Relaxed structures from a DFT study of AlSb (F-43m) with Mg on 1.56% of the Al sites (2.7×10²⁰ cm⁻³); periodic array of neutral dopants, at the undoped r2SCAN+rVV10 lattice

They can include metastable forms, forms that only their symmetry keeps from distorting, and reference structures, such as a clean host or a free molecule. Many lattices were held, and may come from another functional.

A doped cell (63 Al, 1 Mg and 64 Sb atoms), relaxed in r2SCAN on the undoped crystal's lattice:
128
Lattice="0 12.3163 12.3163 12.3163 0 12.3163 12.3163 12.3163 0" pbc="T T T"
Mg 0 0 0
Al 3.083 3.083 0.023
Al 6.158 6.158 -0.001
Al 9.233 9.233 0.023
Sb 4.629 4.629 1.539
Sb 7.687 7.687 1.539
Sb 1.584 1.584 1.584
Sb 10.732 10.732 1.584
Al 3.083 0.023 3.083
Al 0.023 3.083 3.083
Al 6.157 3.079 3.079
Al 3.079 6.157 3.079
Al 9.237 6.16 3.079
Al 6.16 9.237 3.079
Al 12.294 9.233 3.083
Al 9.233 12.294 3.083
Sb 4.629 1.539 4.629
Sb 1.539 4.629 4.629
Sb 7.698 4.618 4.618
Sb 4.618 7.698 4.618
Sb 10.777 7.687 4.629
Sb 7.687 10.777 4.629
Sb 13.855 10.777 4.609
Sb 10.777 13.855 4.609
Al 12.316 12.316 6.149
Al 6.158 -0.001 6.158
Al 3.079 3.079 6.157
Al 9.237 3.079 6.16
Al -0.001 6.158 6.158
Al 6.158 6.158 6.158
Al 12.317 6.158 6.158
Al 3.079 9.237 6.16
Al 9.237 9.237 6.157
Al 15.391 9.242 6.154
Al 6.158 12.317 6.158
Al 9.242 15.391 6.154
Sb 7.687 1.539 7.687
Sb 4.618 4.618 7.698
Sb 10.777 4.629 7.687
Sb 1.539 7.687 7.687
Sb 7.698 7.698 7.698
Sb 13.858 7.697 7.697
Sb 4.629 10.777 7.687
Sb 10.778 10.778 7.696
Sb 16.936 10.775 7.697
Sb 7.697 13.858 7.697
Sb 13.855 13.855 7.696
Sb 10.775 16.936 7.697
Al 9.233 0.023 9.233
Al 6.16 3.079 9.237
Al 12.294 3.083 9.233
Al 3.079 6.16 9.237
Al 9.237 6.157 9.237
Al 15.391 6.154 9.242
Al 0.023 9.233 9.233
Al 6.157 9.237 9.237
Al 12.315 9.236 9.236
Al 18.479 9.242 9.242
Al 3.083 12.294 9.233
Al 9.236 12.315 9.236
Al 15.397 12.317 9.236
Al 6.154 15.391 9.242
Al 12.317 15.397 9.236
Al 9.242 18.479 9.242
Sb 10.732 1.584 10.732
Sb 1.584 10.732 10.732
Sb 7.687 4.629 10.777
Sb 13.855 4.609 10.777
Sb 4.629 7.687 10.777
Sb 10.778 7.696 10.778
Sb 16.936 7.697 10.775
Sb 7.696 10.778 10.778
Sb 13.856 10.776 10.776
Sb 20.023 10.777 10.777
Sb 4.609 13.855 10.777
Sb 10.776 13.856 10.776
Sb 16.937 13.855 10.778
Sb 7.697 16.936 10.775
Sb 13.855 16.937 10.778
Sb 10.777 20.023 10.777
Al 9.233 3.083 12.294
Al 12.316 6.149 12.316
Al 6.158 6.158 12.317
Al 3.083 9.233 12.294
Al 9.236 9.236 12.315
Al 15.397 9.236 12.317
Al 6.149 12.316 12.316
Al 12.316 12.316 12.316
Al 18.483 12.316 12.316
Al 9.236 15.397 12.317
Al 15.397 15.397 12.315
Al 12.316 18.483 12.316
Sb 10.777 4.609 13.855
Sb 7.697 7.697 13.858
Sb 13.855 7.696 13.855
Sb 4.609 10.777 13.855
Sb 10.776 10.776 13.856
Sb 16.937 10.778 13.855
Sb 7.696 13.855 13.855
Sb 13.856 13.856 13.856
Sb 20.023 13.855 13.855
Sb 10.778 16.937 13.855
Sb 16.936 16.936 13.858
Sb 13.855 20.023 13.855
Al 9.242 6.154 15.391
Al 6.154 9.242 15.391
Al 12.317 9.236 15.397
Al 9.236 12.317 15.397
Al 15.397 12.315 15.397
Al 12.315 15.397 15.397
Al 18.479 15.391 15.391
Al 15.391 18.479 15.391
Sb 10.775 7.697 16.936
Sb 7.697 10.775 16.936
Sb 13.855 10.778 16.937
Sb 10.778 13.855 16.937
Sb 16.936 13.858 16.936
Sb 13.858 16.936 16.936
Sb 20.015 16.934 16.934
Sb 16.934 20.015 16.934
Al 9.242 9.242 18.479
Al 12.316 12.316 18.483
Al 15.391 15.391 18.479
Al 18.474 18.474 18.474
Sb 10.777 10.777 20.023
Sb 13.855 13.855 20.023
Sb 16.934 16.934 20.015
Sb 20.015 20.015 20.015
